{"compound": "CdSn2O5", "space_group": "Cmcm", "method": "r2SCAN meta-GGA", "volume per atom [Å³ per atom]": 14.1}
{"compound": "monoclinic Na5HBr3F", "space_group": "Cm", "method": "SevenNet-l3i5 (machine-learned potential)", "volume per atom [Å³ per atom]": 22.7}
{"compound": "NbWRu6Si4", "space_group": "I4/mmm", "system": "+1% uniaxial strain along [001]", "method": "HSE06 hybrid DFT", "volume per atom [Å³ per atom]": 13.1}
{"compound": "rhombohedral TlMgZnBO3Br2", "space_group": "R3", "method": "LDA+U", "volume per atom [Å³ per atom]": 21.4}
{"compound": "MnPtNi4", "space_group": "Cmmm", "system": "+1.5% uniaxial strain along [100]", "method": "DFT (PBEsol)", "volume per atom [Å³ per atom]": 11.6}
{"compound": "cubic BaFeO3", "space_group": "Pm-3m", "method": "LDA+U", "volume per atom [Å³ per atom]": 11.7, "lab value": "BaFeO3 (R3m): volume 13.08 Å³/atom (293 K, diffraction)"}
{"compound": "MgCdSSe", "space_group": "P63mc", "method": "HSE06 hybrid DFT", "volume per atom [Å³ per atom]": 25.8}
{"compound": "In4B2P3As3", "space_group": "P3m1", "system": "at 4 GPa", "method": "HSE06 hybrid DFT", "volume per atom [Å³ per atom]": 21.0}
{"compound": "La2Sc", "space_group": "Cmcm", "method": "DFT-LDA", "volume per atom [Å³ per atom]": 29.2}
{"compound": "1T-titanium disulphide", "method": "rVV10", "volume per atom [Å³ per atom]": 19.5, "lab value": "volume 19.14 Å³/atom (diffraction)"}
{"compound": "trigonal Hf2ZrSe4Te2", "space_group": "P3m1", "method": "rVV10", "volume per atom [Å³ per atom]": 27.7}
{"compound": "Sc3In3Al2N8", "space_group": "P2/m", "method": "PET-OMAD-S (machine-learned potential)", "volume per atom [Å³ per atom]": 11.0}